Simulation summary

When tetragonal BaSnNb$_{2}$O$_{6}$ (space group #123) (at a pressure of 10 GPa) is calculated with PBEsol, the density of electronic states g(E) within roughly 0.2 eV on either side of the Fermi level is 0.288 states/eV per atom.

In the lab, InTe (P63/mmc) shows a band gap of 1.8 eV (film, 2 layers, scanning tunnelling spectroscopy). When InTe (space group P63/mmc) is calculated with HSE06@PBE, the computed lowest direct bandgap is 0.837 eV.